Simulation summary

* rhombohedral gallium phosphide (GaP) [No. 166], neutral missing gallium atom (V_Ga), supercell of 28 atoms: r2SCAN computed widest band gap in the vicinity of the Fermi level 0.458 eV, computed electronic gap between occupied and empty levels 0.000 eV [experiment: undoped GaP (zincblende, F-43m): band gap = 2.25 eV (300 K)]
* trigonal KNaTeBr6 [No. 149], neutral argon interstitial (Ar_i), supercell of 27 atoms: HSE06 computed widest band gap in the vicinity of the Fermi level 3.149 eV, computed electronic gap between occupied and empty levels 3.149 eV
* 4H-SnS2 [P63mc]: r2SCAN-L computed widest band gap in the vicinity of the Fermi level 1.147 eV, computed electronic gap between occupied and empty levels 1.147 eV [experiment: band gap = 2.22 eV (4-layer polytype, optical absorption)]
* K4MnBr6 [R-3c]: HSE06 computed widest band gap in the vicinity of the Fermi level 4.460 eV, computed electronic gap between occupied and empty levels 4.460 eV, maximum local spin moment 4.681 μB
* tetragonal K3Ni2F7 [No. 139], barium on the potassium site (Ba_K) (9-fold site), site fraction 1/6: DD-r2SCANH (remark: not the ground state) computed widest band gap in the vicinity of the Fermi level 6.359 eV, computed electronic gap between occupied and empty levels 0.000 eV, total spin magnetic moment of the cell 7 μB, maximum local spin moment 1.751 μB
* triclinic Rb4CuSi2O7 [No. 2], nitrogen on the oxygen site (N_O) (site 3 of 4), site fraction 1/14: DD-RSH-CAM computed widest band gap in the vicinity of the Fermi level 5.270 eV, computed electronic gap between occupied and empty levels 5.270 eV, total spin magnetic moment of the cell 3 μB, maximum local spin moment 0.838 μB
* rhombohedral RhTe6Cl3 [No. 167], neutral native tellurium interstitial (Te_i), supercell of 40 atoms: RS-DDH computed widest band gap in the vicinity of the Fermi level 1.535 eV, computed electronic gap between occupied and empty levels 1.535 eV
* rock-salt GaN [Fm-3m]: DD-RSH-CAM computed widest band gap in the vicinity of the Fermi level 2.396 eV, computed electronic gap between occupied and empty levels 2.396 eV [experiment: GaN (P63mc): band gap = 3.39 eV (bulk)]
* stannite Cu2CdGeSe4 [I-42m], Li substituting for Cd, 1 in 4: HSE06 computed widest band gap in the vicinity of the Fermi level 1.051 eV, computed electronic gap between occupied and empty levels 0.000 eV [experiment: undoped Cu2CdGeSe4 (α, stannite type, I-42m): band gap = 1.29 eV]
* triclinic CsBi2Br7 [No. 2]: MS0 computed widest band gap in the vicinity of the Fermi level 3.259 eV, computed electronic gap between occupied and empty levels 3.259 eV
* Pb4S3Se [Cmmm], neutral O interstitial, 32-atom cell: TASK computed widest band gap in the vicinity of the Fermi level 1.314 eV, computed electronic gap between occupied and empty levels 1.314 eV
* triclinic Ge11Si [No. 1]: HSE06 computed widest band gap in the vicinity of the Fermi level 0.804 eV, computed electronic gap between occupied and empty levels 0.804 eV
* orthorhombic Mg2Zn5O7 [No. 71], copper on the zinc site (Cu_Zn) (site 2 of 3), 10% Cu-doped: PBEsol+D3(BJ) computed widest band gap in the vicinity of the Fermi level 0.418 eV, computed electronic gap between occupied and empty levels 0.418 eV
* YSc4CuS8 [R3m], neutral S vacancy (next to 4 Sc), 28-atom cell: HSE06 computed widest band gap in the vicinity of the Fermi level 1.243 eV, computed electronic gap between occupied and empty levels 0.749 eV
* MnPt2Se6, two-dimensional (2D) nanosheet: HSE06 computed widest band gap in the vicinity of the Fermi level 0.863 eV, computed electronic gap between occupied and empty levels 0.863 eV, maximum local spin moment 3.702 μB
* trigonal PoSbBr [No. 156], tantalum on the polonium site (Ta_Po), site fraction 1/9: HSE12 (remark: doubtful) computed widest band gap in the vicinity of the Fermi level 1.509 eV, computed electronic gap between occupied and empty levels 1.509 eV
* triclinic CdSn5O6 [No. 1], antimony on the tin site (Sb_Sn) (site 3 of 5), site fraction 1/15: HSE06+D3(BJ) (remark: doubtful: the cell may not be fully relaxed) computed widest band gap in the vicinity of the Fermi level 0.529 eV
* hexagonal YGaO3 [No. 185], sulfur on the oxygen site (S_O) (site 3 of 4), site fraction 1/18: RS-DDH computed widest band gap in the vicinity of the Fermi level 4.788 eV, computed electronic gap between occupied and empty levels 4.788 eV
* Cs3CdH5 [I4/mcm], Ga substituting for Cd, 1 in 4: LDA computed widest band gap in the vicinity of the Fermi level 2.187 eV, computed electronic gap between occupied and empty levels 0.000 eV
* Ag4SSe [P4mm], Hg substituting for Ag, 1 in 16: HSE06 computed widest band gap in the vicinity of the Fermi level 0.664 eV, computed electronic gap between occupied and empty levels 0.591 eV, total spin magnetic moment of the cell 1 μB, maximum local spin moment 0.207 μB
* hexagonal BTO, copper on the titanium site (Cu_Ti) (site 1 of 2), site fraction 1/6: HSE06 (remark: doubtful) computed widest band gap in the vicinity of the Fermi level 1.694 eV [experiment: undoped BaTiO3 (perovskite, P4mm): band gap = 3.3 eV (approximate)]
* CuAlTe2 [I-42d], Ti substituting for Cu, 1 in 8: PBE0-1/3 (remark: doubtful) computed widest band gap in the vicinity of the Fermi level 1.492 eV, computed electronic gap between occupied and empty levels 1.492 eV [experiment: undoped CuAlTe2 (chalcopyrite, I-42d): band gap = 2.06 eV (300 K)]
* orthorhombic CuAlSTe [No. 24], cadmium on the aluminum site (Cd_Al), site fraction 1/8: PBEsol+D3(BJ) computed widest band gap in the vicinity of the Fermi level 0.604 eV, computed electronic gap between occupied and empty levels 0.000 eV
* orthorhombic Y2ScInN4 [No. 25], carbon on the nitrogen site (C_N) (next to 3 In, 2 Sc and 1 Y), site fraction 1/16: HSE06 computed widest band gap in the vicinity of the Fermi level 0.991 eV, computed electronic gap between occupied and empty levels 0.000 eV